DFT results

Q: What does CHGNet 0.3.0 (machine-learned potential) give for aluminum(III) oxide(11-20) (R-3) (4.8 Å film)?
A: The specific surface energy is 1.12 J/m².
In the lab, Al2O3 (phase not stated) shows a mean surface energy of 0.905 J/m² (polycrystal).

Task: estimate the GGA-PBEsol result for the point defect H_i× in Hg4STe3 (Pmm2) (32-atom cell, from the pure elements) (remark: doubtful).
Answer: E_f 0.50 eV

Q: What does MACE-MPA-0 (machine-learned potential) give for a nanosheet of MgO2Pb (P4mm) (1 layer) (remark: doubtful: it includes the strain energy of another functional's geometry)?
A: The heat of formation is -1.80 eV atom⁻¹.

Task: estimate the HSE result for the point defect Ga_Te× in a sheet of gallium monotelluride (36-atom cell).
Answer: computed largest spacing between adjacent energy levels near the Fermi level 0.963 eV, computed energy of the lowest unoccupied state relative to the highest occupied state 0.162 eV and highest spin moment of any atom 0.157 μB

Task: estimate the r²SCAN result for the point defect Sb_Pt in a sheet of platinum(IV) selenide (1 in 12).
Answer: unit-cell edge length a 3.709 Å, vertical distance between the top and bottom atoms 2.875 Å, mean dopant–neighbour distance over the 6 closest atoms 2.727 Å and relative variation of the area per atom 0.285 %

Task: estimate the r2SCAN+D3(BJ) result for a sheet of Sb4Se3Te3 (Cm) (2 layers).
Answer: computed band gap 0.48 eV
Experiment gives bulk Sb2Se1.5Te1.5 (alloy) an optical gap of 0.09 eV (optical properties).

Task: estimate the GGA-PBE result for Cu2GaInO4 (P-3m1).
Answer: average electron effective mass 0.46 m0

Task: estimate the HSE06@PBE result for rock-salt zinc monoxide(0 0 1) (6.4 Å film).
Answer: computed min. direct gap 3.776 eV
Measurements on bulk ZnO (P63mc) find a band gap of 3.2 eV (bulk).

Q: What does GGA-PBE give for rock-salt zirconium(III) nitride (Fm-3m)?
A: The near-Fermi-level density of states (DOS, window half-width ≈ 0.2 eV) is 0.334 states/eV per atom and the mean magnitude of the group velocity on the Fermi surface is 10.16 10⁵ m/s.

Task: estimate the GGA-PBE result for the point defect V_Zn× in MgO2Zn (Cmmm) (32-atom cell).
Answer: computed largest spacing between adjacent energy levels near the Fermi level 2.217 eV and computed energy of the lowest unoccupied state relative to the highest occupied state 0.000 eV
Measurements on Mg0.5Zn0.5O (alloy) find a band gap of 4.5 eV (film).

Task: estimate the r²SCAN result for Tl2ClBr (R-3m).
Answer: computed band gap 2.36 eV

Q: What does PET-OMAD-S (machine-learned potential) give for AsGaIn2P2(0 1 0) (Imm2) (6.2 Å film)?
A: The specific surface energy is 0.71 J/m².

Task: estimate the PBEsol+D3(BJ) result for ilmenite-type zinc tin trioxide(0001) (R-3) (4.7 Å film).
Answer: E_vac − E_CBM 3.86 eV

Q: What does MACE-MPA-0 (machine-learned potential) give for hafnium zirconate(0 1 0) (Pc) (10.5 Å film)?
A: The specific surface energy is 0.95 J/m².

Task: estimate the GGA-PBE result for molybdenum monophosphide(11-20) (P-6m2) (4.9 Å film).
Answer: specific surface energy 2.18 J/m²

Q: What does GGA-PBEsol give for the (110) surface of PtNiSi2 (P4mm) (9.2 Å film)?
A: The work function φ is 4.90 eV.

Q: What does revPBE give for dicesium oxide(11-20) (R-3m) (10.7 Å film) (remark: doubtful: it includes the strain energy of another functional's geometry)?
A: The specific surface energy is 0.10 J/m².

Task: estimate the GGA-PBE result for a nanosheet of Ge2SSe (P21/m) (2 layers).
Answer: average electron effective mass 0.24 m0

Task: estimate the GFN1-xTB (tight binding) result for the point defect B_C in CSi7 (P-4m2) (1 in 4).
Answer: near-Fermi-level density of states (DOS, window half-width ≈ 0.4 eV) 0.165 states/eV per atom

Task: estimate the HSE result for a nanosheet of Ga2SeTe (R3m) (2 layers).
Answer: computed min. direct gap 1.698 eV
In experiments on GaTe0.5Se0.5 (alloy, monoclinic, C2/m), the band gap is 1.8 eV (nanostructure, photoluminescence).

Q: What does GGA-PBEsol give for Co2Fe5NiPt2 (P4/mmm)?
A: The unit-cell edge length a is 2.664 Å and the cell parameter along the c axis is 16.81 Å.

Q: What does r²SCAN give for a nanosheet of Br3Cl3GeHg (remark: doubtful: it includes the strain energy of another functional's geometry)?
A: The heat of formation is -0.72 eV atom⁻¹.

Q: What does GGA-PBEsol give for Hg2SSe(11-20) (P3m1) (4.3 Å film)?
A: The specific surface energy is 0.16 J/m².

Q: What does GGA-PBE give for the point defect V_Al× (site 2 of 2) in Al2GaN3 (P63mc) (48-atom cell)?
A: The average outward relaxation of the first-neighbor shell around the defect is 0.231 Å and the maximum host-atom displacement is 0.256 Å.